{"compound": "Ni6Pd2Sn3Sb", "space_group": "#25", "system": "uniaxial strain ε = -0.5% along [001]", "method": "SevenNet-l3i5 (machine-learned potential)", "atomic volume [Å³ per atom]": 16.4}
{"compound": "Li2Sn2Te3", "space_group": "#14", "method": "GGA-PBEsol", "atomic volume [Å³ per atom]": 28.1}
{"compound": "reidite (zirconium silicate)", "space_group": "#88", "system": "at 16 GPa", "method": "r2SCAN meta-GGA", "atomic volume [Å³ per atom]": 9.3, "expt.": "ZrSiO4 (I41/a) at ambient pressure: volume = 9.81 Å³/atom (diffraction)"}
{"compound": "Ca4ZnSe5", "space_group": "#166", "method": "r2SCAN meta-GGA", "atomic volume [Å³ per atom]": 24.6}